formula & space group & system & method & result & experimental value \\
\hline
CdSn3Se4 & P4/mmm, #123 & applied [100]–[001] shear of +3% & PET-OMat-S (machine-learned potential) & lowest optical phonon at the zone centre (negative if imaginary) -29.84 cm⁻¹ & - \\
HgZn3TeS3 & Cm, #8 & - & DFT-HSE06 & energy of formation -0.67 eV/atom & - \\
Cr3Si-type Nb3Rh & - & - & DFT-HSE06 & density of states within about 0.2 eV of the Fermi level 0.387 states/eV per atom & - \\
AsCl2Br & P1 & - & HSE06+D3(BJ) & lowest optical phonon at the zone centre (negative if imaginary) 47.49 cm⁻¹ & - \\
LiTl4Br3I2 & C2/m, #12 & - & DFT-r2SCAN & computed smallest direct gap 2.954 eV & - \\
C11b FeAl2 & - & - & DFT-PBEsol & bulk modulus 157 GPa & - \\
KTlS & P3m1, #156 & - & DFT (LDA) & bulk modulus 24 GPa & - \\
zinc silicon nitride & R-3m, #166 & - & DFT-PBEsol & elastic constant C13 102.3 GPa; elastic constant C33 500.5 GPa; elastic constant C44 64.29 GPa; Poisson's ratio (Hill average) 0.285; longitudinal speed of sound in a polycrystal 8.426 km/s; transverse speed of sound in a polycrystal 4.617 km/s & - \\
alpha2-trititanium aluminide & - & - & MS-PBEl & volume 16.7 Å³/atom & volume 16.72 Å³/atom (300 K, diffraction) \\
ZrV3B8 & P6/mmm & - & DFT-PBEsol & energy of formation -0.84 eV/atom & - \\
YIrAl & P-62m, #189 & - & DFT-PBEsol & volume 18.7 Å³/atom & - \\
RbNaMg2P2 & P4mm, #99 & - & DFT-HSE06 & computed band gap 1.91 eV & - \\